Simulation summary

Crystal, Symmetry, System, Functional, Remark, Calculated energy gap [eV], measured
TlBiS2, R-3m, -0.75% biaxial strain in the (0001) plane, HSE06@PBE, -, 0.94, unstrained TlBiS2 (R-3m): band gap = 0.4 eV
In4Se3S, R3m, pressure: 1 GPa, LDA, doubtful: the gap is so narrow that the bands may be crossed or inverted, 0.09, -
In5P2AsSb2, Cm, -, PBE+D3(BJ), -, 0.00, -
MoWC2, Pmm2, -, PBEsol, -, 0.00, "MoWC2 (hexagonal, P-6m2): band gap = 0 eV (a metal, no gap)"
SnSi7C8, R3m, -, PBE, -, 0.24, -
Al6Se5S, Cm, -, r2SCAN+D4, -, 1.49, -
γ-MoC, P-6m2, at 6 GPa, PBE, -, 0.00, "MoC (phase not stated) at ambient pressure: band gap = 0 eV (a metal, no gap)"
BCT-ZnO, -, "(001) biaxial strain, ε∥ = +1%, ε⊥ = 0", HSE06@PBE, -, 2.42, "unstrained ZnO (wurtzite, P63mc): band gap = 3.2 eV"
Mg3Zn3S5Se, P3m1, -0.75% uniaxial strain along [11-20], HSE06@PBE, -, 2.85, -
AlScYN3, Imm2, -3% (010) biaxial strain, GW (G0W0 from PBE), -, 1.27, -
Nb2TiN3, P-3m1, -, HSEsol, -, 0.00, -
HfSnO4, R-3m, -, PBE0@PBE, -, 4.24, -
CrSBr, -, "sheet, +1.2% uniaxial strain in its plane, at right angles to a shortest lattice vector", PBE, -, 0.46, -
GaIn3Te2Se2, F222, -1.5% (010) biaxial strain, optB88-vdW, "doubtful: the k-points may have missed a band edge, or a crossing of bands", 0.16, -
GaCu2ScO4, P-3m1, +3% (0001) biaxial strain, HSE06, -, 2.05, -
ScIn3O6, R3, +1.6% biaxial strain in the (0001) plane, PBE0, -, 4.05, -
Al3Ga5Se6S2, P3m1, -1% (0001) biaxial strain, HSE06@PBE, -, 1.74, -
alpha-Ga2O3, R-3c, -, HSE06@PBE, -, 4.41, "band gap = 5.1 eV (α, corundum)"
Al2BiLaO6, P-3m1, -, HSE06@PBE, -, 3.27, -
Ru2GeSi, Pmc21, in the unit cell of Ni2GeSi, PBE, -, 0.00, "unstrained RuSi0.5Ge0.5 (alloy, P213): band gap = 0.2 eV (electrical transport)"
TaScSr2O6, R-3, -, r2SCAN, -, 4.04, -
Al7ScN8, Cm, -, LDA, -, 4.06, -
Al4AsN3, P-43m, -, PBE+D3(BJ), -, 0.00, -
Sr2CsAsI2, P-6m2, -, GW (G0W0 from LDA), -, 1.05, -